Benchmark for C6H12PN3S (R3m)

Volume: calculated: r²SCAN+rVV10 8.7 Å³/atom | experiment: 9.02 Å³/atom (diffraction)